TaRhCo2 in P4/mmm by DFT-LDA -> volume 12.2 Å³/atom
Sr2AlNbO6 in P4/mmm, +1.5% uniaxial strain along [100], other dimensions held by DFT (r2SCAN) (remark: doubtful) -> hole mass (harmonic mean over directions) 1.277 m_e
tetragonal ordered Hf0.5Ti0.5O2 in I-4m2 by RPBE -> hole mass (harmonic mean over directions) 2.792 m_e
trigonal ordered Mg0.25Zn0.75O in P3m1, -0.5% biaxial strain in the (0001) plane by DFT (r2SCAN) -> computed band gap 1.67 eV; vs measured: Mg0.25Zn0.75O (alloy, wurtzite, P63mc): band gap = 3.8 eV (film, 300 K, optical absorption)
orthorhombic TiMo in Cmmm, -2.4% uniaxial strain along [010] by DFT (PBE) -> lattice constant a 3.201 Å, lattice constant b 4.554 Å, lattice constant c 4.349 Å, density 7.532 g/cm³, mean distance to the nearest neighbour 2.700 Å, shortest distance from Mo to its first shell of neighbours 2.700 Å
tetragonal CuSnO2 in P4mm by r2SCAN+rVV10 -> mean Fermi velocity 5.050 10⁵ m/s
Al2SeS in P-3m1, on the lattice of Ga2SeS by PBE+D3(BJ) -> elastic constant C33 46.33 GPa, elastic constant C44 12.03 GPa, Poisson's ratio (Hill average) 0.246
tetragonal BaCdAsF in P4/nmm by TPSS (remark: doubtful: it includes the strain energy of another functional's geometry) -> energy of formation -1.88 eV/atom
orthorhombic Mg2ZrO4 in Imma by rigid-ion Morse (force field) -> lowest optical phonon at the zone centre (negative if imaginary) 139.1 cm⁻¹
WMo3Se2Te6 in P3m1 by rev-vdW-DF2 -> volume 24.1 Å³/atom
tetragonal Sc2Al2As3N in I4/mmm by MACE-MPA-0 (machine-learned potential) -> bulk modulus 89 GPa
rhombohedral ordered Ga0.6Al0.4As0.8Sb0.2 in R3m, +2.4% biaxial strain in the (0001) plane by DFT (PBEsol) -> volume 24.8 Å³/atom
orthorhombic CuCo2Ge2 in Pmma, +0.8% biaxial strain in the (100) plane by DFT (PBE) -> lattice constant a 4.984 Å, lattice constant b 3.906 Å, lattice constant c 6.731 Å, density 8.278 g/cm³, mean distance to the nearest neighbour 2.425 Å, shortest distance from Ge to its first shell of neighbours 2.394 Å
orthorhombic ordered Sn0.5Si0.5O2 in Cmmm, -0.5% biaxial strain in the (001) plane by DFT (PBEsol) -> computed smallest direct gap 2.154 eV
trigonal Na3B2V3O12 in P31m by PBE+U -> energy of formation -2.40 eV/atom
trigonal Al3N2P in P3m1 by PET-OMat-S (machine-learned potential) -> energy of formation -0.92 eV/atom
orthorhombic ordered Mg0.25Cd0.5Zn0.125Hg0.125Te in Imm2, -1% biaxial strain in the (001) plane by DFT (PBE) -> energy relative to the unstrained cell 0.866 meV/atom, mean in-plane stress, positive in tension -0.400 GPa
K2NiF4-type Ba2SnO4, -3.6% biaxial strain in the (001) plane, other dimensions held by rigid-ion Morse (force field) -> energy relative to the unstrained cell 38.11 meV/atom, mean in-plane stress, positive in tension -11.54 GPa
NbP in I41md, +0.5% biaxial strain in the (001) plane by DFT (PBEsol) -> strain normal to the (001) plane -0.545 %
trigonal CaMg2Sb2 in P-3m1, +2.4% biaxial strain in the (10-10) plane by DFT-LDA -> volume 27.8 Å³/atom; vs measured: unstrained CaMg2Sb2 (P-3m1): volume = 28.51 Å³/atom (diffraction)
tetragonal Cu2ZnSnS4 in I-42m by PBE+D3 -> energy relative to the I-4 structure 2.86 meV/atom
RbKMg2F6 in P4/mmm by SevenNet-l3i5 (machine-learned potential) (remark: without LO-TO splitting) -> top optical phonon 426 cm-1
SnSi2O6 in C222, at 3 GPa by rigid-ion Morse (force field) -> volume 16.3 Å³/atom
wurtzite InSb by PET-OMat-S (machine-learned potential) (remark: without LO-TO splitting) -> top optical phonon 163 cm-1; vs measured: InSb (F-43m): highest zone-centre phonon = 179.5 cm⁻¹ (300 K, THz-TDS and far-FTIR reflectivity)
delafossite CuInO2 in R-3m by DFT (PBEsol) -> lowest optical phonon at the zone centre (negative if imaginary) 125.5 cm⁻¹
cubic MgCa2TeO6 in Fm-3m by DFT (PBEsol) (remark: doubtful) -> hole mass (harmonic mean over directions) 1.043 m_e
trigonal W2MoS4Se2 in P3m1, -1% uniaxial strain along [0001] by DFT-LDA -> computed smallest direct gap 1.439 eV
tetragonal RuPtIr4Si6 in I-42m by PET-OMat-S (machine-learned potential) (remark: doubtful: it relaxed to a cell whose proportions differ from the given one's by over 8%) -> energy of formation -0.36 eV/atom
BaSrZr2O6 in P4/mmm by DFT (PBEsol) -> energy of formation -3.39 eV/atom
rhombohedral NbReS2Se2 in R3m by PBE+D3(BJ) -> volume 18.5 Å³/atom
rutile TiO2 in P4_2/mnm, -1.5% uniaxial strain along [001] by Buckingham (force field) -> energy relative to the unstrained cell 2.645 meV/atom, uniaxial stress, positive in tension -5.593 GPa
KBiSn2O6 in Amm2, +1% uniaxial strain along [010] by DFT-LDA -> mean electron mass 0.31 m_e